{"compound": "TaW", "system": "(100) slab, ca. 8 Å thick", "method": "DFT-r2SCAN", "electron work function [eV]": 3.99}
{"compound": "CrBr3", "space_group": "R-3", "method": "r2SCAN+rVV10", "total magnetic moment per atom [μ_B/atom]": 0.75, "observed": "saturation moment per atom 0.75 μB (layered rhombohedral, magnetization)"}
{"compound": "monoclinic InGaAlP3", "space_group": "Cm", "system": "neutral aluminum vacancy, supercell size: 36 atoms", "method": "RPBE", "remark": "doubtful: the moment doesn't fit the electron count, so bands are partly filled on this k-mesh", "total magnetic moment per cell [Bohr magnetons]": 1.251, "largest local spin magnetic moment μ_spin [Bohr magnetons]": 0.107}
{"compound": "orthorhombic HfZrO4", "space_group": "Cmmm", "system": "indium-on-zirconium substitution, 1 out of 4", "method": "DFT-PBEsol", "lattice constant a [Å]": 6.867, "b-axis lattice constant [Å]": 6.867, "c [Å]": 3.224, "average distance from the dopant site to its 6 nearest neighbors [Å]": 2.161, "volume change per atom [%]": 1.067}
{"compound": "FePCl", "space_group": "Pmn21", "method": "DFT-PBE", "calculated widest DOS gap near the Fermi level EF [eV]": 0.614, "calculated ε(lowest unoccupied) − ε(highest occupied) [eV]": 0.614}
{"compound": "rock-salt CdS", "space_group": "Fm-3m", "system": "neutral Cd vacancy, 32-atom cell", "method": "BLYP", "calculated ε(lowest unoccupied) − ε(highest occupied) [eV]": 0.000}
{"compound": "rutile WO2(100)", "space_group": "P42/mnm", "system": "5.0 Å thick film", "method": "DFT-PBEsol", "remark": "doubtful: it includes the strain energy of another functional's geometry", "surface energy per unit area [J/m²]": 1.96}
{"compound": "trigonal Pb3Zr2TiO9", "space_group": "P3m1", "method": "DFT-PBEsol", "ε(0)": 109.3}
{"compound": "CuAu-ordered InGaSb2", "method": "PBEsol+D3(BJ)", "V/N [Å³/atom]": 31.0}
{"compound": "hexagonal YNbN2S(11-20)", "space_group": "P-6m2", "system": "5.5 Å thick film", "method": "DFT-PBE", "EA [eV]": 4.31}
{"compound": "orthorhombic tridymite (SiO2)", "space_group": "C2221", "method": "Vashishta (force field)", "V/N [Å³/atom]": 14.4, "observed": "volume 15.08 Å³/atom (diffraction)"}
{"compound": "orthorhombic InGa4P5", "space_group": "Imm2", "system": "neutral indium-on-gallium antisite (site 2 of 2), 30-atom supercell, referenced to the pure elements", "method": "DFT (LDA)", "remark": "doubtful: it includes the strain energy of another functional's geometry", "defect formation energy [eV]": 0.25}